At the DFT-PBE level, delafossite copper aluminum oxide [R-3m] shows a volume of 10 Å³ per atom. In experiments on CuAlO2 (R-3m), the volume is 10.04 Å³/atom (diffraction).
At the DFT (LDA) level, NiSi3P4 [I-42m] (+2% biaxial strain in the (001) plane) shows a volume of 17 Å³ per atom. As measured, unstrained NiSi3P4 (I-42m) has a volume of 17.22 Å³/atom (diffraction).
According to DFT (LDA), NaYS2 [R-3m] has a volume of 21 Å³ per atom. Measurements on NaYS2 (R-3m) find a volume of 22.49 Å³/atom (302 K, diffraction).
At the PET-OMat-S (machine-learned potential) level, nickeline (nickel arsenide) (+1% biaxial strain in the (0001) plane) shows a volume of 15 Å³ per atom. Measurements on unstrained NiAs (P63/mmc) find a volume of 14.07 Å³/atom (diffraction).
According to DFT-PBE, In [I4/mmm] (+1% biaxial strain in the (110) plane) has a volume of 28 Å³ per atom. When unstrained In (I4/mmm) is measured, the volume is 26.02 Å³/atom (diffraction).
According to DFT-PBEsol, GaBP2 [P-4m2] has a volume of 15 Å³ per atom.
According to MACE-MPA-0 (machine-learned potential), δ-titanium hydride (-1.5% biaxial strain in the (001) plane) has a volume of 7 Å³ per atom. When unstrained TiH2 (Fm-3m) is measured, the volume is 7.25 Å³/atom (diffraction).
According to DFT-r2SCAN, Pd2GeSi [P4/mmm] has a volume of 15 Å³ per atom.
According to EAM (force field), gamma titanium aluminide (at 15 GPa) has a volume of 15 Å³ per atom.
At the GFN1-xTB (tight binding) level, body-centered cubic tungsten (+1% biaxial strain in the (111) plane) shows a volume of 17 Å³ per atom. Experimentally, unstrained W (Im-3m) has a volume of 15.85 Å³/atom (diffraction).
At the MACE-MPA-0 (machine-learned potential) level, Ta2WN3 [P-62m] shows a volume of 11 Å³ per atom.
According to DFT-r2SCAN, fcc hafnium has a volume of 22 Å³ per atom. Measurements on Hf (P63/mmc) find a volume of 22.38 Å³/atom (diffraction).